- WCo2 in Cmcm, No. 63: r2SCAN meta-GGA formation energy per atom 0.21 eV atom⁻¹
- c-BN: DD-r2SCANH computed lowest direct bandgap 11.45 eV; vs experiment: BN (hexagonal (layered), P63/mmc): smallest direct gap 6.42 eV (film, 300 K, photocurrent excitation spectroscopy)